crystal, space group, case, observed, theory, remark, result
Cs2CrClBr5, I4mm, spins alternating (101) planes, -, HSEsol, -, maximum local spin moment 2.995 μB
GdVO4, P2/c, on the lattice of GdTaO4, -, HSE12s, -, maximum local spin moment 6.970 μB
CdMnTe2, R3m, -, -, LDA, not the ground state, maximum local spin moment 4.716 μB
OsCuC5N6O, I4mm, -, -, DD-RSH-CAM, -, maximum local spin moment 0.879 μB; median optical excitation energy 11.56 eV
Cs2KMoCl6, Fm-3m, -, -, LDA, doubtful: the result may have an error that comes from the set-up or the analysis, maximum local spin moment 1.931 μB
VSn2PtSe8, P3m1, -, -, HSE, -, maximum local spin moment 1.548 μB
CoO, F-43m, spins parallel, CoO (Fm-3m): ordered moment 3.98 μB (for Co), r²SCAN, -, maximum local spin moment 2.445 μB
CrGaB2O6, R-3, +1.5% uniaxial strain along [0001], -, HSE, -, maximum local spin moment 2.884 μB